Th3NiSi2 (space group Pnma) was studied in DFT-r2SCAN, where its G equals 40 GPa and its E-modulus equals 105 GPa. Within DFT-r2SCAN, La3Mn2S6Cl (space group P21) is found to have a maximum local moment m_max of 4.25 μ_B, a saturation magnetization of 0.00 T and a FM stabilisation energy against the most favourable competing order of -40 meV per magnetic atom. Cd2ZnTe2Se (space group Cmc21) was studied in r2SCAN+rVV10, where its enthalpy of formation equals -0.6 eV/atom. Within DFT-r2SCAN, LiCd2InTe4 (lithium cadmium indium telluride) (space group I-42m) is found to have an ion-clamped dielectric constant (r²SCAN) of 6.91. Within DFT-r2SCAN, intermetallic LiPt7 (211) (space group Fm-3m) is found to have a surface energy σ of 1.9 J/m^2. La2AlTe (space group Cmcm) was studied in r2SCAN+rVV10 (remark: the magnetic order is undecided), where its total magnetic moment per atom equals 0.1 μB/atom. As2TeS2 (space group C2/m) (scheme: MBD, parts: chains) was studied in HSE06+MBD, where its interchain binding energy (HSE06+MBD) equals 239 meV/Å. The (100) surface of Sr2Ru3O8 (space group C2/m) was studied in DFT-r2SCAN, where its VBM depth below vacuum equals 1.7 eV. Within PBEsol+DMFT at 600 K with no 4f levels on trivalent Ce, paramagnetic, Chevrel phase CeMo6S8 is found to have a paramagnetic bandgap Eg calculated with DMFT of 0.0 eV, a m*/m_band (DMFT) of 1.10, a linear specific-heat coefficient γ (DMFT, per f.u.) of 15.5 mJ/(mol K²), a highest DMFT-calculated instantaneous local moment along the quantization axis of 1.70 μ_B and a largest long-lived local moment along one axis in paramagnetic DMFT of 0.10 μ_B. Ti6Ga2P (titanium gallium phosphide) (space group P-62m) was studied in DFT-r2SCAN, where its G equals 83 GPa and its E-modulus equals 207 GPa. Within DFT-r2SCAN, ordered Ba0.75Sr0.25O (space group Pm-3m) is found to have a total magnetic moment per atom of 0.0 μB/atom. CrTaO4 (chromium tantalum oxide) (space group I41md) was studied in DFT-HSE06, where its theoretical electronic band gap equals 4.0 eV. Experimentally, CrTaO4 (alloy, P42/mnm) has a band gap of 2.82 eV (UV-vis diffuse reflectance). A (101)-oriented surface of Ca3Ga2O6 (calcium gallium oxide) (space group I4/mmm) was studied in DFT-r2SCAN, where its surface energy σ equals 0.9 J/m^2. A (021)-oriented surface of Dy3GaS6 (dysprosium gallium sulfide) (space group Cmc21) was studied in r2SCAN+rVV10, where its surface energy σ equals 0.8 J/m^2. A (010)-oriented surface of NaNpO4 (sodium neptunium oxide) (space group Cmmm) was studied in DFT-r2SCAN, where its VBM depth below vacuum equals 7.0 eV. Within r2SCAN+rVV10, Ag2Zn(CO3)2 (space group R-3) is found to have a ρ of 5.56 g/cm³, a formation energy with respect to competing phases of 37 meV atom⁻¹ and a cohesive energy of 4.86 eV/atom. Within DFT-PBEsol, intermetallic CaCu5 (space group P6/mmm) (compare: elements) is found to have a volume V from the PBE functional revised for solids (PBEsol) of 14.48 Å³ per atom and a PBEsol formation enthalpy ΔHf at 0 K of -0.105 eV/atom. Within DFT-r2SCAN, intermetallic Fe2TcAl (space group Fm-3m) is found to have an enthalpy of formation of -0.1 eV/atom. Sb10Se3 (space group R-3m) was studied in r2SCAN+rVV10, where its total magnetic moment per atom equals 0.0 μB/atom. Within DFT-r2SCAN, the (310) surface of Mg2SiO4 (space group Fd-3m) is found to have a surface energy σ of 1.8 J/m^2. W3Mn3B4 (space group Amm2) was studied in PBEsol+DMFT at 600 K with a fixed double counting, where its magnetic-ion PDOS normalized to the total DOS at the poorer DMFT gap edge (0 when the gap is absent or determined by a wide band) equals 0.00 % and its DMFT average long-lived local moment per Mn atom equals 1.59 μ_B. Within r2SCAN+rVV10, Y2Se3 (yttrium selenide) (space group Fddd) is found to have a theoretical electronic band gap of 1.6 eV. C15 ZrMo2 (space group Fd-3m) was studied in DFT-r2SCAN, where its enthalpy of formation equals -0.1 eV/atom. In experiments on it, the formation enthalpy is -17.4 kJ/mol (powder, high-temperature direct synthesis calorimetry). Within r2SCAN+rVV10, KAg2Cl3 (potassium silver chloride) (space group P-3m1) is found to have a mean atomic volume of 23 Å³ per atom.